At the revPBE+D3 level, cubic BaF2 [Fm-3m] shows an E_form of -3.90 eV per atom. Experiment gives BaF2 (Fm-3m) a formation enthalpy of -287.9 kcal/mol (298 K).
According to r2SCAN+D4, NaBa2Cu3S5 [C2/m, No. 12] has an E_form of -1.20 eV per atom.
According to r2SCAN+rVV10, cubic BaZrO3 has an E_form of -3.67 eV per atom. As measured, it has a formation enthalpy of -1779.4 kJ/mol.
According to BLYP, MnP-type PtGe has an E_form of -0.39 eV per atom. Experiment gives it a formation enthalpy of -90.79 kJ/mol, or -0.4705 eV/atom (direct synthesis calorimetry).
At the r2SCAN0 level, fluorite-type LuH2 [Fm-3m] shows an E_form of -0.78 eV per atom. Experiment gives it a formation enthalpy of -208 kJ/mol.
According to revPBE, KYbW2O8 [C2/c] has an E_form of -2.25 eV per atom.
According to DFT-PBEsol, chalcopyrite CuAlS2 has an E_form of -0.83 eV per atom.
According to DFT-HSE06, corundum-type Ti2O3 [R-3c] has an E_form of -3.06 eV per atom. In experiments on it, the formation enthalpy is -1518 kJ/mol (298 K).
At the r2SCAN+D3 level, stannite Cu2ZnGeSe4 [I-42m, No. 121] shows an E_form of -0.41 eV per atom.
According to DFT-PBE, CsCl-type TiNi has an E_form of -0.36 eV per atom. When TiNi (Pm-3m) is measured, the formation enthalpy is -62.19 kJ/mol (solution calorimetry in liquid Al).
At the DFT-HSE06 level, InN shows an E_form of 0.05 eV per atom. In experiments on it, the formation enthalpy is -17 kJ/mol, or -0.089 eV/atom (298 K, Barin thermochemical tables).
According to MACE-MPA-0 (a learned potential that was trained on PBE), at its own relaxed structure and not DFT's, BaH2 [Pnma, No. 62] has an E_form of -0.48 eV per atom. Experimentally, BaH2 (Pnma) has a formation enthalpy of -178.7 kJ/mol (298 K, standard enthalpy quoted from the National Bureau of Standards tables).
At the r2SCAN, corrected for spin-orbit coupling level, Tl2O3 [Ia-3] shows an E_form of -0.74 eV per atom. As measured, Tl2O3 (Ia-3) has a formation enthalpy of -390.37 kJ/mol, or -0.80918 eV/atom (298 K).
According to BEEF-vdW, with its ensemble's spread, C15 YIr2 has an E_form of -0.81 eV per atom. Measurements on it find a formation enthalpy of -178.2 kJ/mol, or -0.6156 eV/atom (powder, direct synthesis calorimetry at 1473 K).
According to DFT (LDA), BiCu3O2(SeO3)2Cl [Pmmn, No. 59] has an E_form of -1.01 eV per atom.
According to BEEF-vdW, phenacite (Be2SiO4) has an E_form of -2.78 eV per atom. As measured, it has a formation enthalpy of -2145.6 kJ/mol (298 K).
At the PBE0 level, Co2Al5 [P6_3/mmc, No. 194] shows an E_form of -0.33 eV per atom. In the lab, it shows a formation enthalpy of -290 kJ/mol (experimental value quoted from de Boer et al.).
At the revTPSS level, B33 ZrNi [Cmcm, No. 63] shows an E_form of -0.44 eV per atom. In the lab, it shows a formation enthalpy of -101 kJ/mol (give or take 0.016, by direct synthesis calorimetry).
According to B3LYP, YMnO3 [P6_3cm, No. 185] has an E_form of -3.08 eV per atom.
At the r2SCAN0 level, RbPb2Br5 [I4/mcm, No. 140] shows an E_form of -1.38 eV per atom.
According to r2SCAN, corrected for spin-orbit coupling, rock-salt LaTe [Fm-3m] has an E_form of -1.83 eV per atom. When LaTe (Fm-3m) is measured, the formation enthalpy is -279.2 kJ/mol (298 K, Knudsen effusion mass spectrometry).
According to HSE06+D3, CeB6 [Pm-3m, No. 221] has an E_form of -0.62 eV per atom. When it is measured, the formation enthalpy is -351.6 kJ/mol, or -0.5206 eV/atom (298 K).
According to SCAN, V6O13 [C2/m, No. 12] has an E_form of -2.63 eV per atom. Experimentally, it has a formation enthalpy of -2.424 eV/atom (298 K).
At the LAK level, monoclinic NaSbS2 [C2/c] shows an E_form of -0.82 eV per atom.